Compound & Symmetry & Case & Method & Volume [Å3/atom] & experiment \\
\hline
Ca$_3$S$_2$Se & P$\bar{3}$m1, no. 164 & - & PET-MAD-S 1.6 (machine-learned potential) & 24 & - \\
HfV$_4$W & F$\bar{4}$3m, no. 216 & - & MACE-MPA-0 (machine-learned potential) & 15 & - \\
Hf$_2$TiN & Immm, no. 71 & - & r2SCAN meta-GGA & 16 & - \\
AgGaP$_2$Se$_6$ & C2, no. 5 & - & PET-OMat-S+D3(BJ) (machine-learned potential) & 23 & AgGaP2Se6 (P-31c): volume 23.44 Å³/atom (diffraction) \\
TiVS$_2$Te$_2$ & P$\bar{6}$m2, no. 187 & - & rVV10 & 23 & - \\
Mg$_6$NiPtPd$_4$ & I4/mmm, no. 139 & -0.8% strain applied along the [001] axis & HSE06 hybrid DFT & 15 & - \\
CsKNa$_2$Se$_2$ & P4mm, no. 99 & - & PET-OMAD-S+D3(BJ) (machine-learned potential) & 29 & - \\
AuGaTe$_2$ & I$\bar{4}$2d, no. 122 & +1.2% strain applied along the [110] axis & r2SCAN0 & 30 & - \\